{"formula": "trigonal In4S2SeTe", "sg": "P3m1", "xc": "PBE+D3(BJ)", "atomic volume [Å^3/atom]": 29.3}
{"formula": "orthorhombic O6Pb2ScTa", "sg": "Amm2", "case": "(001) biaxial strain, ε = -2%", "xc": "r2SCAN meta-GGA", "atomic volume [Å^3/atom]": 13.5}
{"formula": "tetragonal La2O6W", "sg": "I-42m", "case": "(001) biaxial strain, ε = -2%", "xc": "CHGNet 0.3.0 (machine-learned potential)", "atomic volume [Å^3/atom]": 16.6, "experimental value": "unstrained La2O6W (Pmn21): volume = 15.04 Å³/atom (298 K, diffraction)"}
{"formula": "hexagonal SiSn", "sg": "P63mc", "case": "(0001) biaxial strain, ε = +0.5%", "xc": "GFN1-xTB (tight binding)", "atomic volume [Å^3/atom]": 27.7}
{"formula": "CoAl7", "sg": "P2/m", "case": "+3% biaxial strain in the (001) plane", "xc": "EAM (force field)", "atomic volume [Å^3/atom]": 16.5}
{"formula": "rhombohedral C3Hf2NZr2", "sg": "R-3m", "xc": "GGA-PBEsol", "atomic volume [Å^3/atom]": 12.3}
{"formula": "tetragonal Co2PtSi6", "sg": "I4/mmm", "xc": "r2SCAN meta-GGA", "atomic volume [Å^3/atom]": 13.6}
{"formula": "orthorhombic GePtSiTi", "sg": "Pmn21", "xc": "r2SCAN meta-GGA", "atomic volume [Å^3/atom]": 15.9}
{"formula": "SnGe3Se4", "sg": "Cmmm", "xc": "GGA-PBEsol", "atomic volume [Å^3/atom]": 22.6}
{"formula": "Ca3Ag3AsP2", "sg": "P-62m", "case": "P-62m order with 67% unlike pairs", "xc": "PET-OMat-S (machine-learned potential)", "atomic volume [Å^3/atom]": 20.8}
{"formula": "orthorhombic tungstic oxide (WO3)", "sg": "Cmcm", "xc": "revPBE", "atomic volume [Å^3/atom]": 14.5, "experimental value": "WO3 (P21/c): volume = 13.24 Å³/atom (diffraction)"}
{"formula": "PdNi2", "sg": "C2/c", "case": "-0.8% biaxial strain in the (010) plane", "xc": "GGA-PBEsol", "atomic volume [Å^3/atom]": 11.8}
{"formula": "InGa2SbBi2", "sg": "P3m1", "case": "+1.5% biaxial strain in the (0001) plane", "xc": "PET-OMAD-S (machine-learned potential)", "atomic volume [Å^3/atom]": 33.3}
{"formula": "hexagonal AlCCrNb", "sg": "P63mc", "xc": "r2SCAN meta-GGA", "atomic volume [Å^3/atom]": 12.8}
{"formula": "rhombohedral AlAs4In3", "sg": "R3m", "case": "(0001) biaxial strain, ε = +1.5%", "xc": "GGA-PBEsol", "atomic volume [Å^3/atom]": 27.9}
{"formula": "cubic BZO", "sg": "Pm-3m", "case": "optimized from Pm-3m input geometry", "xc": "r2SCAN meta-GGA", "atomic volume [Å^3/atom]": 14.9, "experimental value": "volume = 14.73 Å³/atom (diffraction)"}
{"formula": "TiRuPt2Si8", "sg": "P2/m", "case": "at 4 GPa", "xc": "PET-OMat-S (machine-learned potential)", "atomic volume [Å^3/atom]": 15.5}
{"formula": "tetragonal BaO6PbTi2", "sg": "P4mm", "xc": "MACE-MPA-0 (machine-learned potential)", "atomic volume [Å^3/atom]": 13.4}
{"formula": "cubic potassium hexachlorotantalate(IV) (K2TaCl6)", "sg": "Fm-3m", "xc": "GGA-PBEsol", "atomic volume [Å^3/atom]": 25.7, "experimental value": "volume = 27.72 Å³/atom (293 K, diffraction)"}
{"formula": "hexagonal-diamond Ge", "sg": "P63/mmc", "xc": "r2SCAN meta-GGA", "atomic volume [Å^3/atom]": 22.9, "experimental value": "Ge (Fd-3m): volume = 22.63 Å³/atom (diffraction)"}
{"formula": "GaSc3N4", "sg": "P-43m", "xc": "PET-OMAD-S (machine-learned potential)", "atomic volume [Å^3/atom]": 13.5}
{"formula": "cubic Ba2O6TiZr", "sg": "Fm-3m", "xc": "GGA-PBE", "atomic volume [Å^3/atom]": 14.0}
{"formula": "Pd3NiGe2Si2", "sg": "Pm", "xc": "AM05", "atomic volume [Å^3/atom]": 14.6}
{"formula": "orthorhombic HfO6Pb2Ti", "sg": "Pmm2", "case": "(001) biaxial strain, ε = -0.5%", "xc": "GGA-PBEsol", "atomic volume [Å^3/atom]": 13.4}